DFT results

WC predicts that CdO (Fm-3m) (-1.2% biaxial strain in the (001) plane) has a density of states within about 0.2 eV of the Fermi level of 0.171 states/eV per atom and a mean Fermi velocity of 2.323 10⁵ m/s.
DFT (LDA) predicts that the calcium manganese fluoride CaMnF₆ (No. 148) (uniaxial ε_[0001] = -4.5%, ε⊥ = 0) has a largest spin moment on one atom of 2.790 μB.
DFT-HSE06 predicts that KGeH₃ (potassium germyl) (No. 160) has a computed smallest direct gap of 2.945 eV and a hole mass (harmonic mean over directions) of 0.535 m_e.
DFT-PBEsol gives the sodium lanthanum vanadium oxide NaLaVO₄ (No. 129) (remark: not the ground state; without LO-TO splitting) a highest zone-center phonon of 884 cm⁻¹.
MGGAC predicts that intermetallic YScAu₂Ga₂ (No. 164) has a density of states within about 0.2 eV of the Fermi level of 0.362 states/eV per atom.
r2SCAN+rVV10 gives BaNiRuGe2 (F222) a volume of 20.4 Å³ per atom.
r2SCAN+SOC predicts that LiBa₄B₃N₆ (No. 229) has a volume of 17.3 Å³ per atom.
vdW-DF2 gives CrMo3Ru2 (R-3m) (+2.4% biaxial strain in the (11-20) plane) a computed band gap of 0.00 eV.
DFT-PBEsol gives the barium silver arsenide BaAg₂As₂ (No. 139) a density of states within about 0.2 eV of the Fermi level of 0.415 states/eV per atom.
DFT-HSE06 gives intermetallic Ta₃ZrW₂ (No. 123) (uniaxial [001] strain of +3%) a computed band gap of 0.00 eV.
DFT-r2SCAN gives the manganese palladium platinum oxide MnPd₂PtO₆ (No. 65) (biaxially strained by +0.75% in the (001) plane) (remark: without LO-TO splitting) a highest zone-center phonon of 710 cm⁻¹.
r2SCAN+SOC predicts that intermetallic SrMgZnGa₂ (No. 119) has a computed band gap of 0.00 eV.
DFT-r2SCAN predicts that the magnesium gold sulfide MgAu₂S₄ (No. 88) (remark: doubtful: two programs disagree under PBEsol) has a hole mass (harmonic mean over directions) of 1.067 m_e.
optB88-vdW predicts that the rubidium silver rhodium hydride Rb₂AgRhH₆ (No. 164) (biaxially strained by -3% in the (0001) plane) has an energy relative to the unstrained cell of 4.796 meV/atom and a mean in-plane stress, positive in tension of -1.698 GPa.
DFT-PBEsol gives intermetallic LuNi₄Au (No. 216) (same cell size and shape as HfNi₄Au) a density of states within about 0.2 eV of the Fermi level of 1.013 states/eV per atom.
BLYP+U gives the sodium bismuth selenide NaBiSe₂ (No. 166) a volume of 29.4 Å³ per atom.
DD-RSH-CAM predicts that AlN (P42/mnm) (-1.5% uniaxial strain along [110]) has a computed smallest direct gap of 6.088 eV. In experiments on AlN (F-43m), the smallest direct gap is 5.93 eV (film, spectroscopic ellipsometry).
DFT-PBEsol predicts that the manganese gallium germanide Mn₂GaGe (No. 225) has a bulk modulus of 182 GPa.
PET-OMat-S+D3(BJ) (machine-learned potential) predicts that Na2PtI6 (R-3) (+3% uniaxial strain along [11-20], other dimensions held) has an energy relative to the unstrained cell of 2.700 meV/atom and a uniaxial stress, positive in tension of 0.841 GPa.
DFT-r2SCAN predicts that Mg4Mn4Si3Ge (I4mm) (+1.5% uniaxial strain along [110], other dimensions held) (remark: not the ground state; doubtful: the cells may be in different spin or electronic states, so their differences needn't come from the stated change) has a magnetic moment of 0.94 μB per atom.
DFT-PBEsol gives WAg5 (R32) a formation energy of 0.56 eV per atom.
DFT-PBEsol predicts that the indium aluminum gallium telluride In₂AlGaTe₄ (No. 1) has a formation energy of -0.28 eV per atom.
DFT-r2SCAN predicts that intermetallic CdHfZn₄ (No. 191) has a phonon-limited resistivity at 300 K of 11.8 μΩ cm.
AM05 gives SrLa₂S₂F₄ (No. 139) (biaxially strained by +0.5% in the (001) plane) a volume of 17.8 Å³ per atom.